Q: What does DFT (PBEsol) give for W substituting for Sc in ScZr2Fe [Pnma] (25% W)?
A: The N(E) within ~0.4 eV of E$_F$ is 1.127 states/eV per atom.

Q: What does hybrid DFT (HSE06) give for Ga substituting for Mg in MgCuP [P63/mmc] (25% Ga)?
A: The N(E) within ~0.4 eV of E$_F$ is 0.133 states/eV per atom.

Q: What does WC give for La$_3$Fe$_2$Sn$_7$ [#10]?
A: The N(E) within ~0.4 eV of E$_F$ is 0.725 states/eV per atom, the spin polarisation in the vicinity of the Fermi level is -26.53 % and the largest on-site spin moment is 1.509 μB.

Q: What does DFT (PBEsol) give for the V$_{N}^{0}$ defect (site 2 of 3) in Ti$_8$C$_3$N$_4$ [#12] (periodic cell with 30 atoms)?
A: The N(E) within ~0.4 eV of E$_F$ is 0.486 states/eV per atom.

Task: estimate the DFT-LDA result for La$_2$Pt$_3$NiAl$_4$ [#115].
Answer: N(E) within ~0.4 eV of E$_F$ 0.740 states/eV per atom

Task: estimate the DFT-LDA result for the Ga$_{Sn}$ defect (site 2 of 2) in ordered Sn$_{0.6}$Ge$_{0.4}$Se$_2$ [#164] (substitution level 1/9).
Answer: N(E) within ~0.4 eV of E$_F$ 0.403 states/eV per atom

Task: estimate the DFT (PBEsol) result for the B$_{C}$ defect (site 3 of 3) in Hf$_4$NbC$_5$ [#166] (substitution level 1/20).
Answer: N(E) within ~0.4 eV of E$_F$ 0.211 states/eV per atom

Q: What does BLYP give for WV2O6 [P42/mnm]?
A: The N(E) within ~0.4 eV of E$_F$ is 0.494 states/eV per atom, the spin polarisation in the vicinity of the Fermi level is 82.97 % and the largest on-site spin moment is 1.695 μB.
In experiments on it, the ordered moment is 0.9 μB (for V, neutron powder diffraction).

Q: What does DFT-LDA give for the Zr$_{Ga}^{0}$ defect in ZrRuCoGa [#216] (periodic cell with 32 atoms)?
A: The N(E) within ~0.4 eV of E$_F$ is 0.416 states/eV per atom.

Q: What does DFT-LDA give for the V$_{Sb}^{0}$ defect in Ti$_{10}$Al$_3$Sb$_3$ [#189] (periodic cell with 32 atoms)?
A: The N(E) within ~0.4 eV of E$_F$ is 1.061 states/eV per atom.

Task: estimate the DFT (r2SCAN) result for Cu substituting for Sn in L12 Pt3Sn [Pm-3m] (25% Cu).
Answer: N(E) within ~0.4 eV of E$_F$ 0.661 states/eV per atom

Task: estimate the DFT (PBEsol) result for the V$_{Hf}^{0}$ defect in HfFe$_4$Pt [#216] (periodic cell with 24 atoms).
Answer: N(E) within ~0.4 eV of E$_F$ 1.019 states/eV per atom, spin polarisation in the vicinity of the Fermi level -18.08 % and largest on-site spin moment 2.114 μB

Task: estimate the revTPSS result for the P$_{Se}$ defect in 2H-NbSe$_2$ [#194] (substitution level 1/16) (remark: doubtful: the cells may differ in a second way, such as a distortion that only some of them made, so their differences needn't come from the stated change).
Answer: N(E) within ~0.4 eV of E$_F$ 0.570 states/eV per atom

Task: estimate the DFT (r2SCAN) result for the V$_{La}^{0}$ defect in MgLa$_2$YN [#123] (periodic cell with 30 atoms).
Answer: N(E) within ~0.4 eV of E$_F$ 0.746 states/eV per atom

Q: What does MS-PBEl give for a neutral Ti vacancy (site 1 of 3) in Ti5N2 [P-1] (28-atom cell)?
A: The N(E) within ~0.4 eV of E$_F$ is 0.767 states/eV per atom.

Q: What does DFT (r2SCAN) give for the v$_{V}^{0}$ defect in Ti$_5$VC$_3$ [#65] (periodic cell with 36 atoms)?
A: The N(E) within ~0.4 eV of E$_F$ is 0.683 states/eV per atom.

Q: What does MS-B86bl give for Pd$_3$Se$_2$ [#155]?
A: The N(E) within ~0.4 eV of E$_F$ is 0.367 states/eV per atom.

Task: estimate the TASK result for the Bi$_{Ca}$ defect in BaCaMn$_2$O$_5$ [#123] (substitution level 1/4) (remark: not the ground state).
Answer: N(E) within ~0.4 eV of E$_F$ 0.173 states/eV per atom, spin polarisation in the vicinity of the Fermi level 100 %, total magnetization of the cell 33 μB and largest on-site spin moment 3.920 μB

Q: What does SCAN+rVV10 give for the V$_{Y}^{0}$ defect in CaYPd$_6$ [#123] (periodic cell with 32 atoms)?
A: The N(E) within ~0.4 eV of E$_F$ is 0.772 states/eV per atom.

Task: estimate the r²SCAN-L result for a neutral Sr interstitial in SrInBi2 [P4/mmm] (32-atom cell).
Answer: N(E) within ~0.4 eV of E$_F$ 0.442 states/eV per atom

Task: estimate the hybrid DFT (HSE06) result for the V$_{Ca}^{0}$ defect in Ca$_2$Ag$_3$AlSn$_4$ [#115] (periodic cell with 30 atoms).
Answer: N(E) within ~0.4 eV of E$_F$ 0.234 states/eV per atom

Task: estimate the MS-PBEl result for the Zr$_{Cu}^{0}$ defect in ZrNi$_4$Cu [#216] (periodic cell with 24 atoms).
Answer: N(E) within ~0.4 eV of E$_F$ 0.651 states/eV per atom

Task: estimate the DFT-LDA result for the Sn$_{Ge}^{0}$ defect in GeSi$_3$C$_3$Sn [#6] (periodic cell with 32 atoms).
Answer: N(E) within ~0.4 eV of E$_F$ 0.140 states/eV per atom

Q: What does r²SCAN+rVV10 give for MgZr$_2$In$_5$ [#55]?
A: The N(E) within ~0.4 eV of E$_F$ is 0.382 states/eV per atom.

Task: estimate the DFT (PBEsol) result for a neutral C vacancy (next to 6 V) in Zr3V2C5 [R-3m] (40-atom cell).
Answer: N(E) within ~0.4 eV of E$_F$ 0.336 states/eV per atom

Task: estimate the HSEsol result for LaPt$_4$Zn$_2$Al [#166].
Answer: N(E) within ~0.4 eV of E$_F$ 0.374 states/eV per atom

Task: estimate the hybrid DFT (HSE06) result for the V$_{In}^{0}$ defect in ordered InP$_{0.5}$As$_{0.5}$ [#156] (periodic cell with 36 atoms).
Answer: N(E) within ~0.4 eV of E$_F$ 0.311 states/eV per atom

Task: estimate the BLYP result for orthorhombic GaMoTa2Zn [Pmc21].
Answer: N(E) within ~0.4 eV of E$_F$ 0.389 states/eV per atom

Task: estimate the DFT (r2SCAN) result for the Zn$_{Al}$ defect (next to 1 Ni and 7 Ru) in Ru$_6$NiAl$_7$ [#148] (substitution level 1/14).
Answer: N(E) within ~0.4 eV of E$_F$ 0.678 states/eV per atom

Q: What does r²SCAN+D3(BJ) give for Sb substituting for S (site 2 of 7) in Nb2Mo2S7Se [Pm] (1 in 14)?
A: The N(E) within ~0.4 eV of E$_F$ is 0.467 states/eV per atom.

Q: What does DFT (r2SCAN) give for the Ga$_{In}$ defect in Pd$_2$Au$_3$In [#70] (Ga doping level: 25%)?
A: The N(E) within ~0.4 eV of E$_F$ is 0.330 states/eV per atom.

Q: What does DFT (r2SCAN) give for the v$_{Se}^{0}$ defect (next to 3 V) in V$_3$FeGaSe$_8$ [#160] (periodic cell with 26 atoms)?
A: The N(E) within ~0.4 eV of E$_F$ is 0.367 states/eV per atom, the spin polarisation in the vicinity of the Fermi level is 44.54 %, the total magnetization of the cell is 14 μB and the largest on-site spin moment is 3.114 μB.